Pb₂SnO₃ [P2₁/m] (-3.6% [100] uniaxial strain) was studied in GLLB-SC, where its computed direct gap E_g,dir equals 2.743 eV.

CsN₃ [P4/mmm] was studied in HSE06@PBE, where its computed direct gap E_g,dir equals 5.111 eV.

Within HSE06@PBE, AgAlMo2O8 [P-3m1] (at 1.5 GPa) is found to have a computed direct gap E_g,dir of 4.904 eV.

Within PBE, α-Al₂S₃ (+1% (0001) biaxial strain) is found to have a computed direct gap E_g,dir of 3.248 eV. Measurements on unstrained Al2S3 (P61) find a band gap of 4.1 eV.

Within PBE0@PBE, In2GaAlO6 [R3] (+1.6% biaxial strain in the (0001) plane, other dimensions held) is found to have a computed direct gap E_g,dir of 4.062 eV.

SnF₂ [P4₁2₁2] (+1.6% [100] uniaxial strain) was studied in HSE06, where its computed direct gap E_g,dir equals 4.959 eV.

Within GW (G₀W₀@LDA), TiSiO₄ [Cmmm] is found to have a computed direct gap E_g,dir of 2.870 eV.

Within HSE06@PBE, GeS₂O₆ [P2₁/c] is found to have a computed direct gap E_g,dir of 4.871 eV.

Within B3LYP, YH3O3 [P63] is found to have a computed direct gap E_g,dir of 6.302 eV.

Sc₂InGaO₆ [R3] was studied in PBEsol, where its computed direct gap E_g,dir equals 3.124 eV.

CdCl₂ [P4₂/mnm] was studied in HSE06@PBE, where its computed direct gap E_g,dir equals 3.827 eV. When CdCl2 (R-3m) is measured, the band gap is 6.4 eV (single crystal, near-normal-incidence reflectance).

K2SeBr6 [Fm-3m] was studied in PBE+D3, where its computed direct gap E_g,dir equals 1.985 eV.

Tl₂PbSnICl₅ [Pmmm] was studied in rSCAN, where its computed direct gap E_g,dir equals 1.224 eV.

Within WC, CaMg₂Sb₂ [P-3m1] is found to have a computed direct gap E_g,dir of 1.396 eV.

Within GW (G₀W₀@PBE), LaLuO₃ [P3m1] (4 GPa) (remark: doubtful: the result may have an error that comes from the set-up or the analysis) is found to have a computed direct gap E_g,dir of 5.345 eV. In experiments on LaLuO3 (Pnma), the optical gap is 5.6 eV (at an unstated temperature, on a single crystal).

Within HSE06+D3(BJ), K₂CuLaCl₆ [Fm-3m] (8 GPa) is found to have a computed direct gap E_g,dir of 4.188 eV.

Within HSE06@PBE, PbSb2O6-type SrSb₂O₆ (-2% [0001] uniaxial strain) is found to have a computed direct gap E_g,dir of 4.871 eV.

In₂Ga₂SSe₃ [P3m1] was studied in GW (G₀W₀@PBE), where its computed direct gap E_g,dir equals 1.434 eV.

Ca₂ZrTiO₆ [P4mm] was studied in MS2, where its computed direct gap E_g,dir equals 3.473 eV.

A two-dimensional (2D) nanosheet of AgSbBr₄ was studied in PBEsol, where its computed direct gap E_g,dir equals 1.299 eV.

Within r2SCANh, SrTiO₃ [P4mm] (20 GPa) is found to have a computed direct gap E_g,dir of 3.574 eV. In experiments on SrTiO3 (cubic perovskite) at ambient pressure, the smallest direct gap is 3.75 eV (298 K, Gamma-Gamma).

Within HSE06, a two-dimensional (2D) nanosheet of ScGeSbTe₄ (remark: doubtful: the step to a band edge, which was taken from another method's bands, may not hold here) is found to have a computed direct gap E_g,dir of 0.608 eV.

Within PBEsol, InAl3N4 [Cm] (+3% uniaxial strain along [010], other dimensions held) is found to have a computed direct gap E_g,dir of 2.200 eV.

cubic In₂Ge₂O₇ (+2% (001) biaxial strain) was studied in PBE0@PBE, where its computed direct gap E_g,dir equals 3.390 eV. Experiment gives unstrained In2Ge2O7 (C2/m) a band gap of 4.43 eV.